With DFT (PBE), we obtain for cubic CsPbCl3 (Pm-3m) (remark: without LO-TO splitting) a highest phonon wavenumber at q = 0 (without LO–TO splitting) of 109 cm⁻¹.
Calculations on ordered In0.25Ga0.25Al0.5N (P-42m) (applied [110]–[001] shear of +6.75%) with DFT (PBEsol) (remark: without LO-TO splitting) yield a highest phonon wavenumber at q = 0 (without LO–TO splitting) of 671 cm⁻¹.
With SevenNet-l3i5 (machine-learned potential), we obtain for the lead lanthanum tin oxide PbLa2SnO6 (R3) (remark: without LO-TO splitting) a highest phonon wavenumber at q = 0 (without LO–TO splitting) of 535 cm⁻¹.
Calculations on ordered GeS0.5Se1.5 (C2) (under uniaxial strain of -0.8% in the [001] direction) with PET-MAD-S 1.6 (machine-learned potential) (remark: without LO-TO splitting) yield a highest phonon wavenumber at q = 0 (without LO–TO splitting) of 358 cm⁻¹.
With r²SCAN+D3(BJ), we obtain for the indium gallium phosphide InGa2P3 (I-4m2) (remark: without LO-TO splitting) a highest phonon wavenumber at q = 0 (without LO–TO splitting) of 370 cm⁻¹.
With DFT (PBEsol), we obtain for In3PAsSb (P3m1) (remark: without LO-TO splitting) a highest phonon wavenumber at q = 0 (without LO–TO splitting) of 298 cm⁻¹.
With MACE-MPA-0 (machine-learned potential), we obtain for Hg2BiBr (R-3m) (remark: without LO-TO splitting) a highest phonon wavenumber at q = 0 (without LO–TO splitting) of 64 cm⁻¹.
Calculations on Mo2PtNi (Pmmm) with PET-OMat-S (machine-learned potential) (remark: without LO-TO splitting) yield a highest phonon wavenumber at q = 0 (without LO–TO splitting) of 224 cm⁻¹.
With DFT-LDA, we obtain for CaZrO3 (P3m1) (+2% biaxial strain in the (0001) plane, other dimensions held) (remark: without LO-TO splitting) a highest phonon wavenumber at q = 0 (without LO–TO splitting) of 622 cm⁻¹.
Calculations on a freestanding sheet of ordered Mo0.5W0.5Te2 with PET-MAD-S 1.6 (machine-learned potential) (remark: without LO-TO splitting) yield a highest phonon wavenumber at q = 0 (without LO–TO splitting) of 274 cm⁻¹.
Calculations on zinc-blende GaSb (F-43m) with DFT (PBEsol) (remark: without LO-TO splitting) yield a highest phonon wavenumber at q = 0 (without LO–TO splitting) of 220 cm⁻¹. Experimentally, it has a highest zone-centre phonon of 225.6 cm⁻¹ (zinc blende, Raman scattering).
With PET-MAD-S 1.6 (machine-learned potential), we obtain for Cs2BaSnBr2Cl4 (I4/mmm) (remark: without LO-TO splitting) a highest phonon wavenumber at q = 0 (without LO–TO splitting) of 248 cm⁻¹.
Calculations on C1 N2 Ta4 (I4/mmm) with PET-MAD-S 1.6 (machine-learned potential) (remark: without LO-TO splitting) yield a highest phonon wavenumber at q = 0 (without LO–TO splitting) of 594 cm⁻¹.
With DFT (PBEsol), we obtain for CuPt-ordered InP0.5As0.5 (remark: without LO-TO splitting) a highest phonon wavenumber at q = 0 (without LO–TO splitting) of 300 cm⁻¹.
With DFT-LDA, we obtain for ordered Cd0.25Zn0.25Hg0.5Te (P-42m) (under uniaxial strain of +3% in the [001] direction) (remark: without LO-TO splitting) a highest phonon wavenumber at q = 0 (without LO–TO splitting) of 174 cm⁻¹.
Calculations on the hafnium molybdenum nitride HfMoN2 (P-6m2) with PET-OMat-S (machine-learned potential) (remark: without LO-TO splitting) yield a highest phonon wavenumber at q = 0 (without LO–TO splitting) of 592 cm⁻¹.
With DFT (PBEsol), we obtain for Al4PAs2Sb (Pmm2) (+2.4% uniaxial strain along [100]) (remark: without LO-TO splitting) a highest phonon wavenumber at q = 0 (without LO–TO splitting) of 411 cm⁻¹.
With r2SCAN meta-GGA, we obtain for dhcp Al (P63/mmc) (ε_biax = +3% in the (0001) plane) (remark: without LO-TO splitting) a highest phonon wavenumber at q = 0 (without LO–TO splitting) of 355 cm⁻¹.
Calculations on the Sc-Ni-Zn compound ScNiZn2 (Fm-3m) with MACE-MPA-0 (machine-learned potential) (remark: without LO-TO splitting) yield a highest phonon wavenumber at q = 0 (without LO–TO splitting) of 228 cm⁻¹.
Calculations on Sb2 Se2 Te1 (R3m) (ε_biax = -1% in the (0001) plane) with PET-OMat-S+D3(BJ) (machine-learned potential) (remark: without LO-TO splitting) yield a highest phonon wavenumber at q = 0 (without LO–TO splitting) of 196 cm⁻¹.
Calculations on the Nb-Ru-Cu compound Nb2RuCu (P4/mmm) with PET-OMat-S (machine-learned potential) (remark: without LO-TO splitting) yield a highest phonon wavenumber at q = 0 (without LO–TO splitting) of 220 cm⁻¹.
Calculations on B2 AuZn (Pm-3m) (+2% equibiaxial strain in (001), other strain components zero) with DFT (PBE) (remark: without LO-TO splitting) yield a highest phonon wavenumber at q = 0 (without LO–TO splitting) of 114 cm⁻¹.
Calculations on ordered Nb0.5Ta0.5C (P4/mmm) (fixed VTaC2 cell) with DFT (PBE) (remark: without LO-TO splitting) yield a highest phonon wavenumber at q = 0 (without LO–TO splitting) of 689 cm⁻¹.
Calculations on HfTi2CN2 (I4mm) with MACE-MPA-0 (machine-learned potential) (remark: without LO-TO splitting) yield a highest phonon wavenumber at q = 0 (without LO–TO splitting) of 633 cm⁻¹.
Calculations on double perovskite Cs2AgInBr6 (Fm-3m) with optB88-vdW (remark: without LO-TO splitting) yield a highest phonon wavenumber at q = 0 (without LO–TO splitting) of 166 cm⁻¹.
With PBE+D3(BJ), we obtain for S (P3221) (remark: without LO-TO splitting) a highest phonon wavenumber at q = 0 (without LO–TO splitting) of 464 cm⁻¹. In experiments on S (Fddd), the highest zone-centre phonon is 476.8 cm⁻¹ (vibrational spectroscopy below 20 K).
Calculations on ordered In0.75Ga0.25Se (P3m1) (under uniaxial strain of -0.5% in the [0001] direction) with PBE+D3(BJ) (remark: without LO-TO splitting) yield a highest phonon wavenumber at q = 0 (without LO–TO splitting) of 257 cm⁻¹.
With PET-OMat-S (machine-learned potential), we obtain for Al2AsSb (R3m) (+2.4% shear strain between [0001] and [1-100]) (remark: without LO-TO splitting) a highest phonon wavenumber at q = 0 (without LO–TO splitting) of 349 cm⁻¹.
With r²SCAN+rVV10, we obtain for the cadmium lead oxide CdPbO2 (P4mm) (remark: without LO-TO splitting) a highest phonon wavenumber at q = 0 (without LO–TO splitting) of 492 cm⁻¹.
Calculations on the lead aluminum telluride PbAl2Te4 (I422) with revPBE (remark: without LO-TO splitting) yield a highest phonon wavenumber at q = 0 (without LO–TO splitting) of 330 cm⁻¹.
With DFT (PBE), we obtain for Ba1 Mg1 O8 Si2 Sr2 (P-3m1) (remark: without LO-TO splitting) a highest phonon wavenumber at q = 0 (without LO–TO splitting) of 968 cm⁻¹.
Calculations on α-LiH2N (I-4) with r2SCAN meta-GGA (remark: without LO-TO splitting) yield a highest phonon wavenumber at q = 0 (without LO–TO splitting) of 3508 cm⁻¹. In experiments on LiH2N (I-4), the highest zone-centre phonon is 3324 cm⁻¹ (tetragonal lithium amide, powder, Raman microscopy).